1. BaSrSc2S6 (space group Cm): r2SCAN (remark: without LO-TO splitting) highest-frequency Γ mode without LO–TO splitting 459 cm⁻¹
2. O3-sodium cobalt oxide (space group R-3m, no. 166), under biaxial strain of +1% in the (0001) plane: PBEsol (remark: without LO-TO splitting) highest-frequency Γ mode without LO–TO splitting 568 cm⁻¹; vs experiment: unstrained NaCoO2 (alpha, three-layer hexagonal cell, R-3m): highest zone-centre phonon 586.4 cm⁻¹ (powder, 300 K, Raman)